With DFT (PBEsol), we obtain for Al₄PAs₂Sb (No. 25) (uniaxial strain ε = -0.5% along [001]) a volume of 23.7 Å3/atom.
With r2SCAN meta-GGA, we obtain for ZrTi₂Ta₂N₅ (No. 160) a volume of 10.5 Å3/atom.
With DFT (PBE), we obtain for YCrO3 (Pnma) (remark: not the ground state) a largest single-site spin moment (m_max) of 2.929 μB. In the lab, it shows an ordered moment of 2.96 μB (for Cr, 4.2 K).
Calculations on Co₂PdNi (No. 47) with PET-OMat-S (machine-learned potential) (remark: without LO-TO splitting) yield a highest phonon wavenumber at q = 0 (without LO–TO splitting) of 243 cm-1.
Calculations on wurtzite SiGe (P63mc) (+2.4% uniaxial strain along [11-20], other dimensions held) with PBE0 (remark: doubtful: the step to a band edge, which was taken from another method's bands, may not hold here) yield a computed band gap of 1.37 eV. Experiment gives Si0.5Ge0.5 (alloy, amorphous) an optical gap of 1.43 eV (film, hydrogenated a-Si,Ge:H, about 50 at.% Ge, magnetron sputtered, Tauc plot).
With DFT (PBE), we obtain for hafnon (hafnium silicate) (uniaxial strain ε = +1.2% along [100]) a c-axis length of 5.993 Å, a crystallographic density Dx of 6.713 g/cc, an average nearest-neighbour interatomic distance of 1.723 Å, a minimum first-shell distance around O of 1.640 Å, a d_max from O to its first coordination shell of 1.641 Å and a mean ε_trans of -0.197 %. As measured, unstrained HfSiO4 (hafnon, I41/amd) has a = 6.573, c = 5.964 Å. As measured, unstrained HfSiO4 (tetragonal, I41/amd) has a density of 7 g/cm³ (298 K).
With PBE+U, we obtain for CsKCrO₃ (No. 64) a volume of 21.8 Å3/atom.
With PBE0, we obtain for Na₂Nb₄O₁₁ (No. 12) a computed band gap of 4.97 eV. When Na2Nb4O11 (C2/c) is measured, the band gap is 3.6 eV (powder).
With PET-OMat-S (machine-learned potential), we obtain for a sheet of Sn2GeSe6 (+1.5% biaxial strain in its plane) (remark: without LO-TO splitting) a highest phonon wavenumber at q = 0 (without LO–TO splitting) of 257 cm-1.
With BLYP+U, we obtain for MoO3 (Pm-3m) a volume of 14.3 Å3/atom. Measurements on MoO3 (Pnma) find a volume of 12.69 Å³/atom (diffraction).
With optB86b-vdW, we obtain for NbW₃S₇Se (No. 156) (uniaxial strain ε = +2% along [11̄00]) a DOS near EF (about ±0.4 eV) of 0.192 states/eV per atom.
With DFT (PBEsol), we obtain for RbMnSb (P4/nmm) (-1.5% biaxial strain in the (001) plane) an out-of-plane strain ε⊥ for the (001) orientation of 1.699 %.
With SCC-DFTB (tight binding), we obtain for 4H hexagonal silver (+4.5% shear, axes [0001] and [112̄0]) (remark: doubtful: the differences between the cells may be largely numerical noise or rounding) a DOS near EF (about ±0.2 eV) of 0.342 states/eV per atom.
Calculations on Fe₂Pt₃Ni₃ (No. 99) (biaxial ε∥ = +0.75%, (001) plane) with DFT (PBEsol) yield a unit-cell parameter a of 3.774 Å, a c-axis length of 7.101 Å, a crystallographic density Dx of 14.34 g/cc, an average nearest-neighbour interatomic distance of 2.517 Å, a minimum first-shell distance around Pt of 2.547 Å and a d_max from Pt to its first coordination shell of 2.750 Å.
With r2SCAN+D3(BJ), we obtain for WMo₃S₆Te₂ (No. 44) a volume of 20.0 Å3/atom.
With PET-OMat-S (machine-learned potential), we obtain for β-mercury (remark: doubtful: it relaxed to a cell whose proportions differ from the given one's by over 8%) a C44 of 2.15 GPa, a νH of 0.374, an aggregate compressional wave velocity VP of 0.736 km s⁻¹, an aggregate shear-wave velocity VS of 0.330 km s⁻¹ and a Debye temperature from elastic wave velocities of 35.59 K. Experiment gives it a Debye temperature of 93 K (β (tetragonal)). Experiment gives Hg (solid, R-3m) a Poisson's ratio of 0.364 (83 K) and a longitudinal speed of sound of 1.7 km/s (solid, probably near melting point).